Calculated properties

Crystal  Symmetry  Case  Functional  Remark  Bulk modulus [GPa]  measured
tetragonal BaHfO₆Ti₂  P4/mmm, #123  -  PET-OMat-S (machine-learned potential)  -  166  -
Cd2Zn2Se2TeS  P3  -  PET-MAD-S 1.6+D3(BJ) (machine-learned potential)  -  55  -
ZrSF2  P4/mmm  -  PET-OMAD-S (machine-learned potential)  -  92  -
In2GaAs3  I-4m2  -  PBEsol  -  59  -
orthorhombic LiO₃Ta  Cmcm, #63  -  PBE  -  69  LiO3Ta (R3c): bulk modulus = 125.9 GPa (single crystal, 298 K, constant E, Reuss value from measured single-crystal elastic constants)
tetragonal AuLa₂Zn  P4/mmm, #123  -  PET-OMat-S (machine-learned potential)  -  51  -
rhombohedral Cl₆PbZn  R3̄, #148  -  MACE-MPA-0 (machine-learned potential)  -  19  -
rock-salt HgTe  -  initialized in the P3121 phase  PBEsol  doubtful: the cell's symmetry or starting geometry may have kept it from a lower structure  60  HgTe (F-43m): bulk modulus = 42.3 GPa